Simulation summary

* Tb3Ni13B2 (P6/mmm): r²SCAN average volume per atom 12.5 Å³/atom [experiment: volume 12.86 Å³/atom (diffraction)]
* Sc4CO (Imma): r²SCAN average volume per atom 16.3 Å³/atom
* SrNi₂Al (P6₃/mmc, #194): r²SCAN average volume per atom 19.7 Å³/atom
* Sc₆PdAu₅ (Cmmm, #65): r²SCAN average volume per atom 19.1 Å³/atom
* VRh2Cu (Pmmn): r²SCAN average volume per atom 12.9 Å³/atom
* magnetoplumbite-type PbGa₁₂O₁₉: r²SCAN average volume per atom 10.4 Å³/atom
* NdDy₂In₃Se₆ (C2/m, #12): r2SCAN+rVV10 average volume per atom 28.5 Å³/atom
* LiPbLaCl₆ (P-31c, #163): r2SCAN+rVV10 average volume per atom 27.9 Å³/atom
* Cu₆AuGe (P-6m2, #187): r²SCAN average volume per atom 12.7 Å³/atom
* RbAgTcF₆ (P-31c, #163): r²SCAN average volume per atom 15.7 Å³/atom
* Co₃Rh (P6₃/mmc, #194): r²SCAN average volume per atom 11.6 Å³/atom
* Ag₃ScF₆ (P6₃22, #182): r²SCAN average volume per atom 15.3 Å³/atom
* TiRhIrAl (F-43m, #216): r²SCAN average volume per atom 14.2 Å³/atom
* Rb₂ZnI₄ (P2₁/m, #11): r2SCAN+rVV10 average volume per atom 42.1 Å³/atom
* TbN (Fm-3m, #225): r²SCAN average volume per atom 14.9 Å³/atom [experiment: volume 15.01 Å³/atom (diffraction)]
* BaMgIrIn₂ (P4/mmm, #123): r²SCAN average volume per atom 27.5 Å³/atom
* Gd₃Mg₂Au₃In (Amm2, #38): r²SCAN average volume per atom 23.1 Å³/atom
* NaB(OH)₄ (P2₁2₁2₁, #19): r²SCAN average volume per atom 8.2 Å³/atom [experiment: NaB(OH)4 (P21/c): volume 8.88 Å³/atom (diffraction)]
* Rh4PdZn5 (P4/mmm): r²SCAN average volume per atom 13.4 Å³/atom
* FrInSe (Cmcm, #63): r2SCAN+rVV10 average volume per atom 36.8 Å³/atom
* PbCu₂(AsO₄)(OH)₃·2H₂O (P2₁/c, #14): r2SCAN+rVV10 average volume per atom 10.2 Å³/atom [experiment: volume 9.75 Å³/atom (293 K, diffraction)]
* Ba3Au2Bi2 (C2/m): r2SCAN+rVV10 average volume per atom 35.2 Å³/atom
* ScMg₂Pd₂ (C2/m, #12): r²SCAN average volume per atom 17.6 Å³/atom
* Sr₆Au₃N (P2₁/c, #14): r²SCAN average volume per atom 31.4 Å³/atom
* Ag₂Au₅Ge₂ (P-1, #2): r²SCAN average volume per atom 18.2 Å³/atom
* CrFe₂Rh₃ (Cmmm, #65): r²SCAN average volume per atom 13.6 Å³/atom
* Pb₄HgF₁₀ (R-3m, #166): r²SCAN average volume per atom 16.7 Å³/atom
* SrBiCr₂O₆ (P1, #1): r2SCAN+U average volume per atom 11.6 Å³/atom
* MnTaS₄ (Pmn2₁, #31): r2SCAN+rVV10 average volume per atom 19.1 Å³/atom
* Ca₂InSbO₆ (C2/m, #12): r²SCAN average volume per atom 12.6 Å³/atom
* AcRuPN (P4/nmm): r²SCAN average volume per atom 16.8 Å³/atom
* (H3O)(HF)F (P21/c): r2SCAN+rVV10 average volume per atom 7.6 Å³/atom [experiment: volume 8.41 Å³/atom (diffraction)]